Li3AuO3 (P42/mnm, tetragonal) by r2SCAN+rVV10 → average volume per atom 10.4 A^3/atom [expt.: volume = 10.60 Å³/atom (diffraction)]
HoVRu5Ge2 (P4/mmm, tetragonal) by PBE → average volume per atom 15.8 A^3/atom
BaMg2(AsO4)2 (R-3, rhombohedral) by r²SCAN → average volume per atom 13.0 A^3/atom
dipotassium ditelluride (I4/mcm, tetragonal) by r²SCAN → average volume per atom 35.7 A^3/atom [expt.: KTe (P63/mmc): volume = 42.70 Å³/atom (diffraction)]
VBrOF6 (P-1, triclinic) by r2SCAN+D4 → average volume per atom 15.6 A^3/atom
ZrNbCo4 (F-43m, cubic) by PBEsol → average volume per atom 12.7 A^3/atom
CaGd2 (Fd-3m, cubic) by PBE → average volume per atom 36.9 A^3/atom
Cs2K2Ti3F13 (P4/mmm, tetragonal) by r2SCAN+U → average volume per atom 18.1 A^3/atom
cesium magnesium bromide (P63/mmc, hexagonal) by r²SCAN → average volume per atom 33.3 A^3/atom
Rb2Mn5O9 (P-3m1) by r2SCAN+U → average volume per atom 13.7 A^3/atom
beryllium hypophosphite (I-42d, tetragonal) by r2SCAN+rVV10 → average volume per atom 25.0 A^3/atom [expt.: Be(H2PO2)2 (P41212): volume = 11.45 Å³/atom (293 K, diffraction)]
CuNi3O4 (I4/mmm, tetragonal) by r²SCAN → average volume per atom 9.1 A^3/atom
cesium nitrate (P63/mmc, hexagonal) by r²SCAN → average volume per atom 19.1 A^3/atom [expt.: CsNO3 (P31): volume = 18.00 Å³/atom (diffraction)]
CsAcHgTe3 (Cmcm, orthorhombic) by r²SCAN → average volume per atom 42.5 A^3/atom
TaOsAs (Pnma, orthorhombic) by r²SCAN → average volume per atom 15.4 A^3/atom
RbScF4 (P21/m, monoclinic) by r2SCAN+rVV10 → average volume per atom 16.0 A^3/atom